Calculated properties

Formula & Symmetry & Case & Functional & Remark & Result & experimental value \\
\hline
FeCoPtNi & Pmmm & -1% biaxial strain in the (001) plane & DFT (PBEsol) & - & largest Fe–ligand distance in the first coordination shell 2.586 angstrom; ε$_{zz}$ (z normal to the (001) plane) 1.040 % & - \\
SrPbZr$_{2}$O$_{6}$ & I$\bar{4}$2m & - & MACE-MPA-0 (machine-learned potential) & without LO-TO splitting & highest Γ-point phonon frequency 758 1/cm & - \\
TiSiC$_{2}$ & P3m1 & -2% biaxial strain in the (0001) plane & DFT (PBE) & - & ε$_{zz}$ (z normal to the (0001) plane) 2.090 % & - \\
LiCr2O4 & Fd-3m & on the lattice of LiMo2O4 & DFT (PBEsol) & - & magnetic moment per atom 0.71 Bohr magnetons per atom & - \\
HfGeO4 & P-421m & - & DFT (PBEsol) & - & CBM effective mass 0.42 mₑ & - \\
Ruddlesden-Popper Ba2PbO4 & I4/mmm & - & PET-OMAD-S (machine-learned potential) & without LO-TO splitting & highest Γ-point phonon frequency 548 1/cm & - \\
V$_{5}$B$_{2}$Si & I4/mcm & - & DFT (r2SCAN) & - & ΔE$_{f}$ -0.75 eV/atom & - \\
TiNbAl$_{6}$ & C2/m & +1% biaxial strain in the (100) plane & DFT (LDA) & - & atomic volume 15.5 Å³ per atom & - \\
SnGeO4 & Cmmm & at 7.5 GPa & DFT (PBEsol) & - & largest Ge–ligand distance in the first coordination shell 1.929 angstrom; relative volume change -3.183 % & - \\
Sc$_{3}$V$_{3}$Tl$_{2}$C$_{2}$ & P$\bar{4}$m2 & - & DFT (PBEsol) & - & magnetic moment per atom 0.28 Bohr magnetons per atom & - \\
Li$_{7}$Mn$_{4}$CoO$_{12}$ & C2 & +2% biaxial strain in the (001) plane & DFT (PBEsol) & not the ground state & calculated band gap 0.00 eV & - \\
HfTi3 & Imm2 & - & DFT (PBE) & - & N(E) within ~0.2 eV of E$_{F}$ 1.050 states/eV per atom; mean magnitude of the group velocity on the Fermi surface 2.641 10⁵ m/s & - \\
Hf$_{2}$NbMoN$_{4}$ & P$\bar{6}$m2 & +1% biaxial strain in the (0001) plane & PET-OMAD-S (machine-learned potential) & - & strain energy 3.110 meV/atom; direction-averaged in-plane stress σ$_{ip}$ (positive for tension) 4.623 GPa & - \\
AuMnP & P-62m & - & DFT (PBEsol) & - & atomic volume 15.1 Å³ per atom & - \\
La$_{2}$FeAlO$_{6}$ & P4/mmm & - & DFT (r2SCAN) & doubtful & magnetic moment per atom 0.46 Bohr magnetons per atom & - \\
RuNiGeSi & P2$_{1}$ & +1% uniaxial strain along [010] & PW91 & - & strain energy 0.567 meV/atom; uniaxial stress (+ tensile, − compressive) 1.414 GPa & - \\
BaHF & F$\bar{4}$3m & - & SevenNet-l3i5 (machine-learned potential) & - & ΔE$_{f}$ -2.20 eV/atom & - \\
AgFeO$_{2}$ & Cmcm & - & DFT (PBE) & - & a 3.015 angstrom; unit-cell parameter b 5.385 angstrom; c lattice constant 12.47 angstrom; density 6.419 g/cm3; ⟨d$_{NN}$⟩ 2.040 angstrom & AgFeO2 (delafossite, R-3m): density 6.39 g/cm³ (single crystal, Berman balance in toluene) \\
BaNiF$_{4}$ & Cmc2$_{1}$ & +1.5% uniaxial strain along [100] & PET-OMat-S (machine-learned potential) & - & atomic volume 15.4 Å³ per atom & unstrained BaNiF4 (Cmc21): volume 14.59 Å³/atom (296 K, diffraction) \\
Ag$_{3}$SBr & Fmm2 & - & DFT (r2SCAN) & - & relative total energy (R3 phase taken as zero) 3.10 meV/atom & - \\
WMoS3Te & P3m1 & - & PET-OMat-S+D3(BJ) (machine-learned potential) & - & min. optical phonon freq. at Γ (imag. as negative) 30.02 1/cm & - \\
MoVS$_{4}$ & P$\bar{6}$m2 & - & PBE+D3(BJ) & - & atomic volume 16.9 Å³ per atom & - \\
ordered Sn$_{0.5}$Si$_{0.5}$O$_{2}$ & P$\bar{4}$2$_{1}$m & on the lattice of SnGeO4 & DFT (PBE) & - & CBM effective mass 0.19 mₑ & - \\
AgScO$_{2}$ & R$\bar{3}$m & on the lattice of AgInO2 & DFT (PBE) & - & min. optical phonon freq. at Γ (imag. as negative) 92.93 1/cm & - \\
Si$_{4}$C & Cm & +0.5% biaxial strain in the (0001) plane & DFT (r2SCAN) & - & largest C–ligand distance in the first coordination shell 2.126 angstrom & - \\
InAlSeTe2 & R3m & - & MACE-MPA-0 (machine-learned potential) & doubtful: it includes the strain energy of another functional's geometry & ΔE$_{f}$ -0.39 eV/atom & - \\
AlB$_{5}$N$_{6}$ & P3m1 & - & GFN1-xTB (tight binding) & - & atomic volume 6.8 Å³ per atom & - \\
SbAlNAs & P3m1 & - & SCAN & - & atomic volume 20.3 Å³ per atom & - \\
Si$_{2}$CGe & P3m1 & +4.5% shear strain between [11-20] and [1-100] & PBE+D3(BJ) & - & N(E) within ~0.4 eV of E$_{F}$ 0.191 states/eV per atom & - \\
ScAg$_{2}$ & I4/mmm & - & PET-OMAD-S (machine-learned potential) & - & ΔE$_{f}$ -0.33 eV/atom & - \\
Gd$_{12}$Ni$_{6}$In & Im$\bar{3}$ & - & PBE+U & - & maximum site-projected spin moment 6.980 μ_B & - \\
MgZn$_{2}$S$_{3}$ & P3m1 & - & SevenNet-l3i5 (machine-learned potential) & - & atomic volume 21.2 Å³ per atom & - \\